First-principles data

SnBaGe (space group P3m1), start: HSE06
functional: GW (G₀W₀@HSE06)
theoretical energy gap: 0.20 eV

KPaO3 (space group Pm-3m)
functional: DFT-r2SCAN
theoretical energy gap: 3.43 eV

hexagonal gallium monosulfide
functional: DFT-HSE06
theoretical energy gap: 2.67 eV
experiment: band gap = 2.53 eV (beta polytype, hexagonal, 300 K, photomodulated reflectance)

Na20Ag3InGe8Se28 (space group P1)
functional: HSEsol
theoretical energy gap: 1.66 eV

Ge₂MoN₄ (space group P6₃/mmc)
functional: DFT-HSE06
theoretical energy gap: 1.52 eV

InAl3P4 (space group Pmn21)
functional: DFT-HSE06
theoretical energy gap: 2.42 eV

Cd₁₆Ge₁₅As₃₂Te (space group P-4)
functional: HSEsol
theoretical energy gap: 0.00 eV

NaAs (space group P2₁/c)
functional: DFT-HSE06
theoretical energy gap: 1.22 eV

Mg17Sb4Te11 (space group Imm2)
functional: r²SCAN+rVV10
theoretical energy gap: 2.25 eV

Al₃CuTi₅ (space group P6₃/mcm)
functional: DFT-r2SCAN
theoretical energy gap: 0.00 eV

ThCN (space group C2/m), no spin
functional: DFT-r2SCAN
theoretical energy gap: 1.64 eV

Sn₃PdK (space group I4mm)
functional: DFT-r2SCAN
theoretical energy gap: 0.00 eV

Al₃CuO₆ (space group R3)
functional: DFT-HSE06
theoretical energy gap: 2.73 eV

magnesium metagermanate ilmenite
functional: DFT-HSE06
theoretical energy gap: 6.01 eV
experiment: MgGeO3 (Pbca): optical gap = 5.68 eV (polycrystal, 295 K, diffuse reflectance)

InPb₅Cs₆Br₁₈ (space group P1)
functional: DD-RSH-CAM with r²SCAN's spin-orbit coupling
theoretical energy gap: 3.12 eV

GaNdSrO₄ (space group P4/nmm)
functional: DFT-HSE06
remark: 4f levels left out
theoretical energy gap: 3.12 eV